crystal	space group	system	theory	V/N [Å3/atom]	lab value
rock-salt strontium monoselenide	Fm-3m, cubic	-	optB88-vdW	30.7	volume = 30.23 Å³/atom (diffraction)
antifluorite dipotassium telluride	-	under 1.5 GPa	DFT (PBEsol)	40.3	K2Te (Fm-3m) at ambient pressure: volume = 45.15 Å³/atom (diffraction)
α-aluminium	-	+1.6% equibiaxial strain in (111)	AM05	16.4	unstrained Al (Fm-3m): volume = 16.60 Å³/atom (diffraction)
Ag2CuAl	P3m1	-	EAM (force field)	15.8	-
B1 lutetium mononitride	-	-	PET-OMAD-S (machine-learned potential)	12.7	volume = 13.53 Å³/atom (diffraction)
rock-salt lanthanum monophosphide	Fm-3m, cubic	uniaxially strained by -0.75% along [001]	PBE+D3	26.9	unstrained LaP (Fm-3m): volume = 27.18 Å³/atom (diffraction)
ZnTe	F-43m	at 1.5 GPa	PET-OMAD-S (machine-learned potential)	27.2	ZnTe (F-43m) at ambient pressure: volume = 28.08 Å³/atom (diffraction)
tetragonal AlBAs2	P-4m2, tetragonal	uniaxially strained by -0.5% along [100]	PBE+D3(BJ)	17.9	-
tetragonal TiAgAl	I4mm, tetragonal	-	DFT (PBE)	16.6	-
trigonal InAlP2	P3m1, trigonal	-	WC	22.8	-
zinc-blende gallium(III) phosphide	-	under 1 GPa	PET-MAD-S 1.6 (machine-learned potential)	20.0	GaP (F-43m) at ambient pressure: volume = 20.24 Å³/atom (diffraction)
B2 RhIn	-	-	r2SCAN meta-GGA	16.6	volume = 16.32 Å³/atom (diffraction)
fluorite-type PtSn2	Fm-3m	-	DFT (PBEsol)	22.4	volume = 22.25 Å³/atom (diffraction)
zinc-blende boron monophosphide	F-43m, cubic	uniaxially strained by -2.4% along [111]	DFT (PBEsol)	11.3	unstrained BP (F-43m): volume = 11.77 Å³/atom (diffraction)
cubic CaZn3O4	P-43m, cubic	-	SevenNet-l3i5 (machine-learned potential)	13.6	-
cubic cerium(IV) oxide	-	-1% equibiaxial strain in (001)	SevenNet-0 (machine-learned potential)	13.4	unstrained CeO2 (Fm-3m): volume = 13.20 Å³/atom (diffraction)
GaAlP2	P-4m2	-	DFT (PBEsol)	20.3	-
wurtzite CdS	P63mc	at 2 GPa	Stillinger-Weber (force field)	24.1	CdS (P63mc) at ambient pressure: volume = 25.12 Å³/atom (diffraction)
A15 Zr3Au	Pm-3n	-	DFT (PBEsol)	20.2	volume = 20.64 Å³/atom (diffraction)
AgCuIn2	Pmm2	-	MACE-MPA-0 (machine-learned potential)	20.3	-
trigonal HfTi2C3	P-3m1, trigonal	-	WC	10.8	-
zinc-blende gallium(III) arsenide	F-43m, cubic	-	GFN1-xTB (tight binding)	24.1	volume = 22.59 Å³/atom (diffraction)
Al4Sb3P	P-43m	-	DFT-LDA	26.1	-
orthorhombic TaWAl6	Cmmm, orthorhombic	-	r2SCAN meta-GGA	15.2	-